{"formula": "Eu2MgHfO6", "sg": "R3", "xc": "the Hubbard-I limit (on PBEsol, with multiplets scaled to measurement)", "Hubbard-I lanthanide valency": 3, "valence-band-to-4f charge-transfer energy [eV]": 3.1}